Simulation summary

Li₂TcO₃ (C2/m) by r²SCAN → calculated direct band gap 1.44 eV
Na₃Li₄Ca₄Bi₅ (I4̄) by HSE → calculated direct band gap 1.54 eV
MnSe (Pa-3) by r²SCAN → calculated direct band gap 2.02 eV [experiment: MnSe (F-43m): band gap = 3.4 eV (film)]
La₂ZrO₅ (C2/m) by GGA-PBE → calculated direct band gap 4.01 eV